Simulation summary

r2SCAN+rVV10 predicts that monoclinic yttrium gallium iodide (YGaI4) (C2/m, monoclinic) has a shear modulus (VRH average) of 7.85 GPa, a polycrystalline Young's modulus (Hill) of 19.64 GPa and a polycrystalline Poisson's ratio ν (Hill average) of 0.252.
HISS predicts that trigonal HgSe3TeZn3 (P3m1, trigonal) has a calculated largest E_g near the Fermi energy of 0.663 eV and a calculated energy separation between the highest filled and lowest empty states of 0.663 eV.
rMS-RPBEl predicts that rhombohedral rubidium chromium fluoride (RbCrF6) (R-3, rhombohedral) (remark: doubtful: it includes the strain energy of another functional's geometry) has a ΔH_f of -2.28 eV atom⁻¹.
DFT (PBEsol) gives tetragonal Mg6AuGa intermetallic (I4/mmm, tetragonal) (remark: without LO-TO splitting) a top zone-centre optical mode of 256 cm⁻¹.
DFT (PBEsol) gives cubic uranium nitride (UN) (Fm-3m, cubic) a V/N of 13.9 A^3/atom. As measured, it has a volume of 14.62 Å³/atom (diffraction).
r2SCAN meta-GGA predicts that a (110)-oriented surface of tetragonal gallium tin telluride (Ga2SnTe) (I-42d, tetragonal) (6.5 Å thick layer) has an electron affinity of 4.55 eV.
r2SCAN+SOC gives an aluminum-on-germanium substitution (AlGe) in rhombohedral GeNi3PtSi3 (R3, rhombohedral) (site fraction 1/4) (remark: doubtful: the average over energy may be far from the value at the Fermi level itself, and can even change the other way) a density of electronic states g(E) within roughly 0.4 eV on either side of the Fermi level of 0.346 states/eV per atom.
r2SCAN+D3(BJ) gives a sheet of Ag2BrI (P63mc) (1 layer) an average nearest-neighbor distance of 2.777 angstrom, a z_max − z_min of the atomic positions of 4.069 angstrom and a lattice constant a of 4.379 angstrom.
MACE-MPA-0 (machine-learned potential) predicts that an indium-on-gallium substitution (InGa) (site 1 of 3) in orthorhombic strontium gold gallium antimonide (Sr2Au3Ga4Sb) (C222, orthorhombic) (site fraction 1/12) has a substitution energy of 0.17 eV.
DFT (PBEsol) predicts that trigonal MnO6SrTe (11-20) (P312, trigonal) (5.1 Å thick layer) has a surface energy σ of 1.10 J/m2.
r2SCAN+SOC gives Zr substituting for Ti (site 3 of 3) in HfNbTi3C5 (R3m) (1 in 12) a density of electronic states g(E) within roughly 0.4 eV on either side of the Fermi level of 0.212 states/eV per atom.
r2SCAN meta-GGA gives a (100)-oriented surface of tetragonal ytterbium manganese germanide (YbMn2Ge2) (I4/mmm, tetragonal) (3.9 Å thick layer) (remark: 4f levels left out) a calculated energy gap of 0.00 eV.
HLE17 predicts that Sb substituting for Si in Cr3Si (Pm-3n) (1 in 8) has a density of electronic states g(E) within roughly 0.4 eV on either side of the Fermi level of 0.823 states/eV per atom.
B1WC predicts that CsNa2TaSeS3 (Cm) (remark: doubtful: it includes the strain energy of another functional's geometry) has a mixing energy relative to CsNa2TaS4 and CsNa2TaSe4 in the I-42m structure of -1.294 meV atom⁻¹.
PBEsol+D3(BJ) gives monoclinic cadmium zinc oxide (CdZn6O7) (C2, monoclinic) (remark: doubtful: it includes the strain energy of another functional's geometry) a ΔH_f of -1.52 eV atom⁻¹.
DFT (PBEsol) gives a (10-10)-oriented surface of hexagonal CrIr2 intermetallic (P-62m, hexagonal) (12.4 Å thick layer) an average nearest-neighbor distance of 2.515 angstrom, a slab thickness between the outermost nuclei of 10.44 angstrom and a shortest interatomic distance d_min of 2.472 angstrom.
DFT (PBEsol) gives Y2IrIn (P4/mmm) a bulk modulus B_0 of 85 GPa.
r2SCAN meta-GGA predicts that a neutral oxygen monovacancy (v_{O}) (next to 2 Hf and 1 V) in orthorhombic hafnium titanium vanadium oxide (Hf2TiVO8) (Pmmm, orthorhombic) (36-atom simulation cell) has a net magnetic moment of the simulation cell (spin only) of 5 Bohr magnetons and a highest spin moment of any atom of 1.417 Bohr magnetons.
r2SCAN meta-GGA predicts that tetragonal Mg3Pd12Al intermetallic (P4/mmm, tetragonal) has a lattice constant a of 3.932 angstrom and a cell length c of 15.54 angstrom.
DFT (PBEsol) gives a hafnium-on-titanium substitution (HfTi) (next to 1 C and 5 O) in triclinic CO5Ti4 (P-1, triclinic) (site fraction 1/12) (remark: doubtful: two programs disagree under PBEsol) a substitution energy of -0.27 eV.
r2SCAN+D3(BJ) predicts that In5GaSe6 (Cm) has a V/N of 28.7 A^3/atom.
r2SCAN meta-GGA predicts that Zr3InC (C2/m) has a V/N of 19.3 A^3/atom.
DFT-LDA predicts that the neutral zinc self-interstitial (Zn_{i}) in rhombohedral Sr2PdZn intermetallic (R3m, rhombohedral) (28-atom simulation cell) has a density of electronic states g(E) within roughly 0.4 eV on either side of the Fermi level of 0.557 states/eV per atom.
r2SCAN0 gives Cu2ZnGeTe4 (I-42m) (remark: doubtful) a calculated largest E_g near the Fermi energy of 1.327 eV.
r2SCAN meta-GGA predicts that a (110)-oriented surface of tetragonal Y2PdAg intermetallic (P4/mmm, tetragonal) (14.9 Å thick layer) (remark: doubtful) has a density of electronic states g(E) within roughly 0.2 eV on either side of the Fermi level of 0.651 states/eV per atom.
HSE06 hybrid DFT predicts that a neutral tantalum antisite on the tungsten site (TaW) (site 1 of 4) in monoclinic Ta2W4Mo intermetallic (Cm, monoclinic) (28-atom simulation cell) has a density of electronic states g(E) within roughly 0.4 eV on either side of the Fermi level of 0.387 states/eV per atom.
N12 predicts that a (001)-oriented surface of orthorhombic Y6Rh5Ga intermetallic (Immm, orthorhombic) (7.2 Å thick layer) has an electron work function of 3.23 eV.
HSE06 hybrid DFT gives tetragonal ytterbium copper arsenide (YbCuAs2) (P4/nmm, tetragonal) a density of electronic states g(E) within roughly 0.2 eV on either side of the Fermi level of 0.456 states/eV per atom.
rVV10 predicts that monoclinic chromium cobalt telluride (Cr3CoTe8) (C2/m, monoclinic) has a ΔH_f of -0.11 eV atom⁻¹.
DFT (PBEsol) predicts that a (001)-oriented surface of monoclinic Ba2Mg2ScBi4 intermetallic (C2/m, monoclinic) (14.4 Å thick layer) has a density of electronic states g(E) within roughly 0.2 eV on either side of the Fermi level of 0.170 states/eV per atom.
DFT-LDA gives rhombohedral yttrium copper fluoride (YCuF6) (R-3, rhombohedral) a highest spin moment of any atom of 1.093 Bohr magnetons.
r2SCAN+D3(BJ)-ATM gives the neutral oxygen interstitial (O_{i}) in monoclinic Cd5S2Se3 (C2, monoclinic) (40-atom simulation cell, with respect to the elemental phases) a formation energy E_f of 0.13 eV.